At the HSE06 hybrid DFT level, V substituting for Si (site 1 of 2) in MgZnSi2O6 (space group R3) (1 in 8) (remark: doubtful) shows a calculated maximum gap around the Fermi energy of 3.257 eV. At the DFT-LDA level, zinc-blende CdS (space group F-43m) shows a polycrystalline longitudinal elastic wave velocity v_l of 4.312 km/s, an aggregate shear-wave velocity V_S of 1.918 km/s and an elastic Debye temperature θ_D of 223.2 K. Experimentally, CdS (P63mc) has a longitudinal speed of sound of 4.5 km/s (single crystal, 300 K, piezoelectrically active mode) and a transverse speed of sound of 1.79 km/s. Experimentally, CdS (wurtzite, P63mc) has a Debye temperature of 215 K (calorimetric, low-temperature limit). According to DFT (PBE), the point defect Va_In^× in orthorhombic Sc2InN3 (space group Immm) (30 atoms per supercell, pure elements as reference) (remark: doubtful: it includes the strain energy of another functional's geometry) has a defect formation energy of 4.20 eV. At the r2SCAN meta-GGA level, a sheet of YCI shows a DOS near E_F (about ±0.4 eV) of 0.249 states/eV per atom. According to DFT (PBE), orthorhombic Na2LiN3O6 (space group Imm2) has an average ε_∞ of 2.323 and an orientationally averaged refractive index in the long-wavelength limit of 1.524. According to PBEsol+D3, rhombohedral ZnGeBr6 (space group R3) has a harmonic mean of the directional hole effective masses of 1.051 m₀, a Hill shear modulus of 12.74 GPa, an E_VRH of 32.08 GPa, an elastic stiffness c11 of 54.16 GPa and an elastic stiffness c12 of 19.60 GPa. At the DFT (PBE) level, rhombohedral Be3ZnSTe3 (space group R3m) shows a bulk modulus K of 59 GPa. At the r2SCAN meta-GGA level, the point defect Va_Ti^× in α-Ti (space group P63/mmc) (36 atoms per supercell, pure elements as reference) (remark: doubtful: it includes the strain energy of another functional's geometry) shows a defect formation energy of 2.40 eV. Measurements on Ti (P63/mmc) find a vacancy formation energy of 1.27 eV. At the r2SCAN+D3(BJ) level, N substituting for O in Ba2ZrTiO6 (space group Fm-3m) (1 in 24) shows a cell spin magnetic moment of 1 μB and a max. atomic spin moment m_s of 0.580 μB. At the DFT (PBEsol) level, umangite (Cu3Se2) shows an a of 6.236 Å and a c-axis length of 4.336 Å. Experimentally, it has a = 6.402, c = 4.279 Å. At the rev-vdW-DF2 level, a neutral Pd vacancy (next to 4 Se and 2 Te) in Pd2TeSe3 (space group Pc) (24-atom cell) shows an average nearest-neighbor outward relaxation at the defect site of -0.024 Å and a maximum change in position of a host atom of 0.106 Å. According to DFT-LDA, a (110)-oriented surface of fcc Pd (thickness t = 9.6 Å) has a workfunction of 5.30 eV. When it is measured, the work function is 5.13 eV ((110) face, Experiment quoted from Yagi et al.). At the DFT-LDA level, the point defect Va_Te^× (site 5 of 7) in trigonal GeBiSb3Te7 (space group P3m1) (36 atoms per supercell, pure elements as reference) (remark: doubtful: it includes the strain energy of another functional's geometry) shows a defect formation energy of 1.92 eV. According to PET-OMat-S (machine-learned potential), rhombohedral Fe3Ni2 (space group R-3m) has a volume of 11.4 Å³ per atom. According to DFT (PBEsol), a (11-20)-oriented surface of rhombohedral LaAgO2 (space group R-3m) (thickness t = 3.8 Å) has an ionization potential of 4.69 eV. At the r2SCAN meta-GGA level, orthorhombic SnGeTi2O8 (space group Pmmm) shows a conduction-band effective mass of 0.65 m₀. At the HSE06 hybrid DFT level, the (010) surface of ScAlN2 (space group Pna21) (6.8 Å film) shows a calculated E_g^dir of 3.541 eV. At the r2SCAN meta-GGA level, the point defect Y_Zr (site 2 of 2) in tetragonal HfZr3O8 (space group I-42m) (Y doping level: 8.33%) shows a cell spin magnetic moment of 0.998 μB and a max. atomic spin moment m_s of 0.056 μB. At the DFT (PBEsol) level, a (11-20)-oriented surface of rhombohedral Bi (thickness t = 4.5 Å) shows an average distance from each atom to its closest neighbor of 3.022 Å, a film thickness (nucleus to nucleus) of 1.925 Å and a shortest nearest-neighbor distance of 3.022 Å. At the DFT (PBEsol) level, a (11-20)-cut slab of SrLa (approximately 12 Å thick) shows a DOS near E_F (about ±0.2 eV) of 1.916 states/eV per atom. According to WC, hexagonal ReB2 has a DOS near E_F (about ±0.4 eV) of 0.223 states/eV per atom. At the SevenNet-l3i5 (machine-learned potential) level, orthorhombic Hf2TiCN2 (space group Imm2) shows a bulk modulus K of 240 GPa. At the SevenNet-l3i5 (machine-learned potential) level, the point defect O_N (next to 2 Ti and 4 Zr) in monoclinic ZrTiN2 (space group P2/m) (1 out of 16) shows a substitutional energy of -1.42 eV. According to DFT (PBEsol), cubic Li8S3O (space group Pm-3m) has a total (electronic + ionic) dielectric constant of 10.5.